First-principles data

DFT-PBE run on vacancy-ordered double perovskite Cs2PdCl6 (space group Fm-3m, cubic) finished: atomic volume = 32.8 Å^3/atom
hybrid DFT (HSE06) run on tetragonal BaLa2ZnS5 (space group I4/mcm, tetragonal) finished: calculated min. direct gap = 2.29 eV
the free ion's multiplets run on tetragonal SmAu2Ge2 (space group I4/mmm, tetragonal) finished: effective magnetic moment of the free f ion at 300 K = 1.6 Bohr magnetons
G0W0 from HSE06 run on RuGa3 (space group P42/mnm), start: HSE06 finished: smallest direct quasiparticle gap from G0W0 on top of HSE06 = 1.20 eV, smallest vertical gap relative to the band gap E_g, both from HSE06-based G₀W₀ = 0.44 eV
DFT-PBE run on trigonal Ta4NbGe3B (space group P-31m, trigonal), no spin finished: atomic volume = 15.4 Å^3/atom
hybrid DFT (HSE06) run on SrHf(BO3)2 (space group P21/m) finished: calculated min. direct gap = 5.87 eV
hybrid DFT (HSE06) run on cubic Li4SiO4 (space group P-43n, cubic) finished: calculated VBM–CBM gap = 7.57 eV
DFT-PBE run on Be3Al4O9 (space group Cm) finished: magnetic moment = 0.00 μB per atom
DFT (r2SCAN) run on cubic La3Al (space group Pm-3n, cubic) finished: formation energy per atom = -0.14 eV/atom
DFT (r2SCAN) run on alpha-cristobalite GeO2 finished: atomic volume = 14.7 Å^3/atom [lab value: GeO2 (P42/mnm): volume 9.22 Å³/atom (diffraction)]
DFT (r2SCAN) run on KNiS2 (space group I-42d) finished: formation energy per atom = -0.73 eV/atom
DFT (r2SCAN) run on monoclinic RbCr3S5 (space group C2/m, monoclinic) finished: atomic volume = 19.6 Å^3/atom